KBN (P-6, #174)
functional: r2SCAN meta-GGA
volume per atom: 30.1 Å³ per atom

LaNiBiH2 (P6_3/mmc, #194)
functional: r2SCAN meta-GGA
volume per atom: 15.4 Å³ per atom

GeO2 (I-42d)
functional: r2SCAN meta-GGA
volume per atom: 16.0 Å³ per atom
experiment: GeO2 (P42/mnm): volume = 9.26 Å³/atom (diffraction)

Li2ZnAlSi2 (P-4m2)
functional: r2SCAN meta-GGA
volume per atom: 16.9 Å³ per atom

Y2CoRuGa (Imm2, #44)
functional: r2SCAN meta-GGA
volume per atom: 19.5 Å³ per atom

La2SbTe (R-3m, #166)
functional: DFT (PBEsol)
volume per atom: 33.2 Å³ per atom

SrAg2 (Imma, #74)
functional: r2SCAN meta-GGA
volume per atom: 25.5 Å³ per atom
experiment: volume = 25.57 Å³/atom (diffraction)

ZrOSe (P2_13, #198)
functional: r2SCAN meta-GGA
volume per atom: 16.6 Å³ per atom